Calculated properties

PET-MAD-S 1.6 (machine-learned potential) run on Ba2IrO4 (space group I4/mmm, #139) finished: volume = 15.3 Å³ per atom
r²SCAN run on WSi2 (space group Pnma), +0.8% biaxial strain in the (001) plane finished: volume = 14.3 Å³ per atom [observed: unstrained WSi2 (I4/mmm): volume = 13.48 Å³/atom (diffraction)]
PET-OMat-S (machine-learned potential) run on Cu2LuMg (space group Fm-3m, #225) finished: lowest optical phonon at the zone centre (negative if imaginary) = 83.59 cm⁻¹
MS2 run on B4C4La (space group P-6m2, #187), (0001) plane strained biaxially by +2.4%, remaining dimensions unchanged finished: density of states within about 0.2 eV of the Fermi level = 0.398 states/eV per atom, energy relative to the unstrained cell = 21.58 meV/atom, mean in-plane stress, positive in tension = 12.05 GPa
HSE06 run on Ag3AuHg2O8 (space group P-1, #2) finished: volume = 12.9 Å³ per atom
PBEsol+SOC run on AgCu2Ni3 (space group P3m1, #156) finished: density of states within about 0.2 eV of the Fermi level = 1.054 states/eV per atom, largest spin moment on one atom = 0.528 μB, largest orbital moment on one atom, in size = 0.048 μB
HSE06 run on Ca2Ti2SnO8 (space group C2/m), -3% uniaxial strain along [001] finished: calculated smallest direct gap = 4.898 eV, energy relative to the unstrained cell = 7.386 meV/atom, uniaxial stress, positive in tension = -5.999 GPa
HISS run on ILaNiO6 (space group P312, #149) finished: lowest optical phonon at the zone centre (negative if imaginary) = 127.5 cm⁻¹
WC run on LiSe2Ti (space group P-3m1, #164), under 4 GPa pressure finished: density of states within about 0.2 eV of the Fermi level = 0.529 states/eV per atom, mean Fermi velocity = 3.719 10⁵ m/s
HSE06 run on O4PtSn (space group I41md, #109) finished: volume = 11.4 Å³ per atom
HSE06 run on gamma AlTi finished: density of states within about 0.2 eV of the Fermi level = 0.553 states/eV per atom, mean Fermi velocity = 5.457 10⁵ m/s, shear modulus (Hill average) = 84.11 GPa, Young's modulus (Hill average) = 205.2 GPa, elastic constant C11 = 228.9 GPa, elastic constant C12 = 61.30 GPa [observed: AlTi (γ, P4/mmm): shear modulus = 75.7 GPa (298 K), Young's modulus = 170 GPa (approximate value)]
r²SCAN run on Bi2O2Te (space group I4/mmm), +0.5% uniaxial strain along [110] finished: energy relative to the unstrained cell = 0.181 meV/atom, uniaxial stress, positive in tension = 0.677 GPa
HSE06 run on Al2B2Fe2Pd (space group Cmmm, #65), (001) plane strained biaxially by -2.4%, remaining dimensions unchanged finished: net moment = 0.53 μB per atom
r²SCAN run on UCuSn (space group P63/mmc), +1% biaxial strain in the (0001) plane finished: net moment = 1.02 μB per atom
GGA-PBEsol run on Ta4Ti3 (space group P6/mmm, #191) finished: density of states within about 0.2 eV of the Fermi level = 1.472 states/eV per atom
PET-MAD-S 1.6 (machine-learned potential) run on CPb4Si7 (space group P3m1, #156) finished: energy of formation = 0.70 eV per atom